## monoclinic BiSbSeTe2 (#11), atomically thin sheet, 1 layer
PBEsol+D3(BJ) results
IP: 5.35 eV

## ScInN2 (R-3m), (11-20) surface, 9.8 Å film
PBEsol results
IP: 4.27 eV

## alpha-NaFeO2(11-20) (#166), 9.2 Å film
r2SCAN results
remark: not the ground state
IP: 3.61 eV

## trigonal ordered AlP0.5Sb0.5(11-20) (#156), 14.3 Å film
PBEsol results
IP: 4.75 eV

## rhombohedral ordered Mg0.5Zn0.5Se(11-20) (#160), 12.2 Å film
PBEsol results
IP: 5.93 eV

## β-LiGaO2(010), 9.6 Å film
LDA results
IP: 6.79 eV

## H2CdO2, atomically thin sheet
TPSS results
IP: 4.39 eV

## cubic CsO4Cl(001), 8.1 Å film
PBE0@PBE results
IP: 8.80 eV

## monoclinic ordered GeS0.5Se0.5 (#11), atomically thin sheet, 1 layer
WC results
remark: doubtful
IP: 4.93 eV
observed: GeS0.5Se0.5 (alloy, Pnma): ionisation energy = 5.6 eV (XPS)

## orthorhombic AgAuS(100) (#63), 8.9 Å film
WC results
IP: 5.39 eV

## tetragonal GaPO4(100) (#82), 4.9 Å film
PW91 results
IP: 8.27 eV

## CuInTe2 (I-42d), (110) surface, 4.5 Å film
r2SCAN results
IP: 4.94 eV

## antiferrodistortive SrTiO3(100), 11.0 Å film
PBEsol results
IP: 6.31 eV
observed: SrTiO3 (cubic perovskite, Pm-3m): ionisation energy = 7.5 eV ((001) face, photoelectron spectroscopy)

## tetragonal PbWO4(001), 6.0 Å film
PBEsol results
IP: 7.22 eV

## rhombohedral ordered In0.8Al0.2P0.6Sb0.4(010) (#160), 8.6 Å film
r²SCAN+D4 results
IP: 5.20 eV

## rhombohedral WSSe (#160), atomically thin sheet, 4 layers
rSCAN results
remark: doubtful
IP: 5.86 eV

## monoclinic ordered SnS1.5Se0.5 (#12), atomically thin sheet, 2 layers
r²SCAN+D3(BJ) results
IP: 6.46 eV

## ordered Al0.75Ga0.25Te0.5Se0.25S0.25, atomically thin sheet
revPBE+D3 results
remark: doubtful
IP: 4.71 eV

## rhombohedral GeBi2Te4 (#160), atomically thin sheet, 1 layer
r²SCAN+rVV10 results
remark: doubtful
IP: 4.78 eV

## trigonal ordered Cd0.5Zn0.5Te(11-20) (#156), 6.6 Å film
LDA results
IP: 5.57 eV

## ordered GeS0.25Se0.75, neutral V_Se (site 2 of 3) in a sheet, 32-atom cell
HSE06 results
remark: doubtful: the k-points may have missed a band edge, or a crossing of bands
IP: 4.65 eV

## β-NbNO(010), 5.0 Å film
vdW-DF-cx results
IP: 3.17 eV

## HfTiO4 (P21/m), (010) surface, 7.3 Å film
HSE06 results
IP: 8.45 eV

## rhombohedral ordered ZnS0.5Se0.5(11-20) (#160), 7.8 Å film
PBEsol results
IP: 5.87 eV

## monoclinic HfO2 (P21/c), (010) surface, 10.3 Å film
LDA results
IP: 3.97 eV

## tetragonal ordered Al0.5Ga0.5N(100) (#115), 11.0 Å film
PBEsol results
IP: 5.68 eV

## monoclinic BiSb3Te6 (#8), atomically thin sheet, 2 layers
PBE+D4 results
IP: 4.63 eV

## monoclinic ordered Hf0.5Zr0.5O2(001) (#4), 5.2 Å film
HSE06@PBE results
IP: 5.79 eV

## rhombohedral PbSnSSe(11-20) (#160), 12.8 Å film
LDA results
IP: 4.69 eV

## TiO2(B), (100) slab, 11.5 Å film
r2SCAN results
IP: 7.82 eV
observed: TiO2 (phase not stated): ionisation energy = 7.3 eV

## wurtzite InAs (P63mc), (10-10) surface, 18.7 Å film
PBE0+D3(BJ) results
IP: 5.54 eV
observed: InAs (F-43m): ionisation energy = 5.31 eV (photothreshold)

## tetragonal zircon BiVO4 (I41/amd), (110) surface, 10.3 Å film
r2SCAN results
IP: 7.91 eV